DFT results

| Formula | Symmetry | Functional | Remark | Heat of formation [eV per atom] | measured |
|---|---|---|---|---|---|
| Sc2Pd2CuAu | Amm2, No. 38 | DFT (r2SCAN) | - | -0.73 | - |
| gamma-TiAl | P4/mmm | rSCAN | doubtful: it includes the strain energy of another functional's geometry | -0.46 | formation enthalpy -72.7 kJ/mol |
| MgScZnNi | F-43m, No. 216 | r2SCAN+rVV10 | - | -0.28 | - |
| NiPdO2 | I4122 | DFT (LDA) | doubtful: it includes the strain energy of another functional's geometry | -0.86 | - |
| InGe | Fd-3m | TM | - | 0.19 | - |
| TlInH2S2 | P-1, No. 2 | rVV10 | - | -0.27 | - |
| Ga3Al4P3As4 | R3m, No. 160 | DFT (r2SCAN) | - | -0.59 | - |
| AuCu4 | I4/m, No. 87 | hybrid DFT (HSE06) | - | -0.05 | - |
| Pd5SiAs | P4/mmm, No. 123 | DFT-PBEsol | - | -0.44 | - |
| Cs3BrI2 | P-3m1, No. 164 | N12 | - | -1.57 | - |
| InGaAlP3 | Cm | PET-OMAD-S+D3(BJ) (machine-learned potential) | - | -0.34 | - |
| Sr2GeSe4 | P21/m | vdW-DF2 | - | -1.33 | - |
| Pd3Ir3GeSi2 | P-6 | LAK | - | -0.44 | - |
| Mg6ZnGa | Pm-3 | MS-PBEl | - | -0.03 | - |
| RbCsY2Se4 | P-6m2, No. 187 | TM | - | -1.83 | - |
| In3Ga2P3Sb2 | R3m, No. 160 | DFT (r2SCAN) | - | -0.23 | - |
| Ba2ICl3 | Cm | DFT (r2SCAN) | doubtful: it includes the strain energy of another functional's geometry | -2.70 | - |
| Au2BrI | P42cm | r2SCAN+D3(BJ) | - | -0.24 | - |
| Co5Ga | Cmmm, No. 65 | DFT-PBEsol | - | -0.06 | - |
| YInV2O8 | I-4, No. 82 | r2SCAN+D3(BJ)-ATM | - | -2.77 | - |
| La2Pt4Zn3Ag | C222 | PET-MAD-S 1.6 (machine-learned potential) | - | -0.83 | - |
| LiO8 | F222, No. 22 | rVV10 | - | -0.45 | - |
| Ru2CuAl3 | Cmmm, No. 65 | DFT-PBEsol | - | -0.59 | - |
| TiPt2SSe5 | P3m1, No. 156 | r2SCAN+rVV10 | - | -0.73 | - |
| Rb2Pt3Se4 | Fmmm, No. 69 | vdW-DF3-opt2 | - | -0.65 | - |
| In3AlN2As2 | C2, No. 5 | DFT (r2SCAN) | - | -0.33 | - |
| Sn2PbZnSeTe3 | Amm2, No. 38 | hybrid DFT (HSE06) | - | -0.37 | - |
| TiZn6Rh | Fm-3m, No. 225 | PBEsol+SOC | doubtful: it includes the strain energy of another functional's geometry | -0.18 | - |
| HfZr2TiN2 | Amm2, No. 38 | MS0 | doubtful: it includes the strain energy of another functional's geometry | -1.28 | - |
| V10CrMo | C2/m | MACE-MPA-0 (machine-learned potential) | - | -0.03 | - |
| Ba2MgAu | Amm2, No. 38 | DFT (r2SCAN) | - | -0.39 | - |
| Zr3TiV2C6 | P3m1 | DFT-PBEsol | - | -0.70 | - |